DFT results

1. RbMoSbO6 (Ima2): r2SCAN formation energy -1.97 eV per atom
2. TiSF (Pmmn, orthorhombic): r2SCAN+rVV10 formation energy -2.45 eV per atom
3. BeCl2 (I-43m): PBE0 formation energy -1.53 eV per atom; vs experiment: BeCl2 (phase not stated): formation enthalpy -511.7 kJ/mol, or -1.768 eV/atom (298 K)
4. Ti₂Sn₈O₅ (P2₁, monoclinic): r2SCAN formation energy -1.43 eV per atom
5. TiTeSe (P3m1): r2SCAN+rVV10 formation energy -1.08 eV per atom
6. Cu3Sn (P63/mmc): r2SCAN formation energy 0.03 eV per atom; vs experiment: Cu3Sn (phase not stated): formation enthalpy -30.1 kJ/mol
7. LaNbO4 (Cmc21): r2SCANh formation energy -3.42 eV per atom
8. Rh₂SiSe₃ (Pm, monoclinic): r2SCAN+rVV10 formation energy -0.58 eV per atom
9. ScTi₇O₁₂ (Pca2₁, orthorhombic): r2SCAN formation energy -3.20 eV per atom
10. CuAlS₂ (Pmc2₁, orthorhombic): r2SCAN formation energy -0.96 eV per atom
11. VBO₄ (P-43n, cubic): r2SCAN formation energy -2.47 eV per atom
12. 2H-MoTe₂: vdW-DF3-opt2 formation energy -0.26 eV per atom; vs experiment: MoTe2 (P21/m): formation enthalpy -84 kJ/mol, or -0.2902 eV/atom (powder, 298.15 K, quoted from O'Hare and Hope)
13. triclinic CuWO₄: r2SCAN+U formation energy -1.74 eV per atom; vs experiment: formation enthalpy -1105 kJ/mol (298 K)
14. Cs₂Mg₂(SO₄)₃ (P2₁3, cubic): HSE06 formation energy -2.01 eV per atom
15. Ca4SnTe5 (I4/mmm): r2SCAN+rVV10 formation energy -1.59 eV per atom
16. Ni₂O₃ (C2/m, monoclinic): HSE06 formation energy -1.00 eV per atom; vs experiment: Ni2O3 (phase not stated): formation enthalpy -489.5 kJ/mol